First-principles data

| compound | space group | case | theory | result | experiment |
|---|---|---|---|---|---|
| cupric oxide | Cmce | +2.4% biaxial strain in the (001) plane | DFT (LDA) | average DOS within approximately ±0.2 eV of the Fermi level 0.792 states/eV per atom | - |
| Sb2S3 | R-3m | - | PBE+D3(BJ) | average volume per atom 23.6 Å³/atom | Sb2S3 (Pnma): volume = 24.25 Å³/atom (173 K, diffraction) |
| ordered TiSi$_{0.75}$Ge$_{0.25}$ | P2/m | +1% biaxial strain in the (100) plane | PBEsol+SOC | average DOS within approximately ±0.2 eV of the Fermi level 0.531 states/eV per atom | - |
| YSc4N5 | R-3m | - | DFT (PBE) | average volume per atom 12.2 Å³/atom | - |